With MACE-MPA-0 (machine-learned potential), we obtain for Na2TlCl3 in Immm a volume of 27.9 Å³ per atom.
Calculations on MgTi2O5 in Pmmn with AM05+U yield a calculated E_g of 3.79 eV. When MgTi2O5 (Cmcm) is measured, the band gap is 3.6 eV (298 K).
With r²SCAN, we obtain for SrLi2SiTe4 in I-42m (+2.4% biaxial strain in the (001) plane) a lowest ω_opt(Γ) (< 0 if imaginary) of 52.65 cm^-1.
With r²SCAN, we obtain for Ag2ZnSiS4 in I-4 (+1.6% uniaxial strain along [110], other dimensions held) a calculated E_g of 2.06 eV. As measured, unstrained Ag2ZnSiS4 (Pc) has an optical gap of 3.28 eV (at an unstated temperature, by diffuse reflectance spectroscopy).